1. Ta3GdO9 (P21/m, #11): HSE06 theoretical band-gap energy 4.92 eV
2. WMn3O6 (R-3, #148): r2SCAN shear modulus 47 GPa, E 127 GPa
3. TaS5 (P21/m, #11): r²SCAN+rVV10 exfoliation energy 18.03 meV/Å²
4. Tb5SiSe5 (C2/m): r²SCAN+rVV10 mass density 7.02 g/cm³, decomposition energy (negative if stable) -13 meV atom⁻¹, electronic density of states at the Fermi level N(EF) 0.19 per eV per atom
5. VCs3Se4 (I-43m, #217): r2SCAN formation energy from the elements -1.26 eV atom⁻¹
6. CaS2O7 (P21/c): HSE06 theoretical band-gap energy 7.75 eV
7. PbAl2O4 (Ama2): HSE06 formation energy from the elements -2.56 eV atom⁻¹
8. GeAs4Te7(10-12) slab (P-3m1, #164): r²SCAN+rVV10 surface energy 0.38 J m-2
9. Ba2S3 (I41md, #109): HSE06 formation energy from the elements -1.82 eV atom⁻¹
10. Th5Rh2 (C2/c), (40-1) surface: r2SCAN work function Φ 3.02 eV
11. Ga4CoFe2 (C2/m, #12): r2SCAN shear modulus 55 GPa, E 142 GPa
12. Ti3GaO (Cmcm), (130) surface, slab: large: r2SCAN Cl adsorption energy (r2SCAN) -2.95 eV
13. NiTi2Si2(20-1) slab (C2/m, #12), nonmagnetic calculation: r2SCAN work function Φ 3.77 eV
14. CdHg3Te4(100) slab (P-43m, #215): r²SCAN+rVV10 surface energy 0.23 J m-2
15. Sn3BaO4 (P-62c, #190), gap: G0W0, wavelength: 589, thickness: 500: r²SCAN+rVV10 with independent particles and G0W0's gap, where absorption reaches 1 per μm E(α = 1 μm⁻¹) 3.06 eV
16. Zr8MgPb7O24 (P1, #1): B3LYP formation energy from the elements -2.78 eV atom⁻¹
17. Sc2YSb (Cmcm, #63): PBEsol average volume per atom 24.6 Å³/atom
18. BaSeO3 (P21/m, #11): HSE06 theoretical band-gap energy 5.36 eV
19. RhAs2 (P21/c, #14), temperature: 300: r²SCAN+rVV10 lattice thermal conductivity along the c axis at 300 K (BTE, r2SCAN) 31.48 W m⁻¹ K⁻¹
20. AlCdAsSe(11-20) slab (R3m, #160): r²SCAN+rVV10 surface energy 0.66 J m-2
21. Au5Cr3 (Cmmm, #65): r²SCAN+rVV10 largest local moment 3.74 Bohr magnetons, saturation magnetisation μ_0M_s 0.42 T, spin polarization ratio at the Fermi energy (absolute value) 18 %, energy gain of the FM state over the most stable alternative spin configuration -305 meV per magnetic atom
22. Cu2SrAs2 (I4/mmm, #139): HSE06 with spin-orbit coupling theoretical band-gap energy 0.00 eV; vs experimental value: band gap 0 eV (a metal, no gap)
23. CaSr4O5 (R-3m, #166): r2SCAN average volume per atom 16.5 Å³/atom
24. NbBa2N3 (C2/c, #15), neutral nitrogen vacancy (V_{N}), N-rich limit: r2SCAN E_form 3.47 eV
25. CaAl2Si2-type Mg2BaAs2 (P-3m1, #164): HSE06 theoretical band-gap energy 1.66 eV
26. V8NbSc7O32(010) slab (C2, #5): r2SCAN surface energy 0.55 J m-2
27. Tl3Sb2Cl9 (Pnma, #62): r²SCAN+rVV10 average volume per atom 29.8 Å³/atom
28. MnNi7S16 (R-3, #148): r2SCAN mass density 4.31 g/cm³, decomposition energy (negative if stable) 17 meV atom⁻¹, energy of cohesion 3.92 eV atom⁻¹
29. Th2Ru (C2/m): r2SCAN theoretical band-gap energy 0.00 eV
30. NbYN2 (R-3m, #166): r2SCAN average volume per atom 12.3 Å³/atom
31. BiErO3(110) slab (Ibca, #73), against: water: r²SCAN+rVV10 (remark: 4f levels left out) ionisation energy I at the semilocal level 4.75 eV, E_vac − E_CBM (semilocal DFT) 2.16 eV
32. ZrGeTe4 (Cmc21, #36): HSE06 theoretical smallest direct band-gap energy Eg,dir 0.91 eV